{"compound": "Tl3TbBi2Se6", "space_group": "#12", "method": "HSE06", "remark": "4f levels left out", "calculated direct gap Eg^dir [eV]": 1.62}
{"compound": "C15H12N2OS", "space_group": "#2", "method": "r2SCAN+rVV10", "calculated direct gap Eg^dir [eV]": 2.93}
{"compound": "Cs3SrCr2Cl9", "space_group": "C2", "method": "HSE06", "calculated direct gap Eg^dir [eV]": 2.47}
{"compound": "Na2CuFeO4", "space_group": "#10", "method": "r2SCAN+U", "calculated direct gap Eg^dir [eV]": 0.67}
{"compound": "MoTe2", "space_group": "#187", "measured": "MoTe2 (P63/mmc): smallest direct gap 1.06 eV (spectroscopic ellipsometry); MoTe2 (phase not stated): band gap 1.0 eV (bulk)", "method": "GW (G₀W₀@r2SCAN)", "calculated direct gap Eg^dir [eV]": 1.40, "Z(VBM)": 0.72, "Z(CBM)": 0.74, "calculated band gap in the presence of spin-orbit coupling [eV]": 1.23, "calculated SOC-corrected minimum direct gap [eV]": 1.26}
{"compound": "C9H9FN2O", "space_group": "#2", "method": "HSE06", "calculated direct gap Eg^dir [eV]": 3.91, "calculated band gap in the presence of spin-orbit coupling [eV]": 3.85}
{"compound": "TlRhCl6", "space_group": "#5", "method": "HSE06", "calculated direct gap Eg^dir [eV]": 2.96, "calculated band gap in the presence of spin-orbit coupling [eV]": 2.88, "calculated SOC-corrected minimum direct gap [eV]": 2.96}
{"compound": "Cs3HoSb2", "space_group": "#72", "method": "HSE06", "remark": "4f levels left out", "calculated direct gap Eg^dir [eV]": 1.41, "calculated band gap in the presence of spin-orbit coupling [eV]": 1.38, "calculated SOC-corrected minimum direct gap [eV]": 1.38}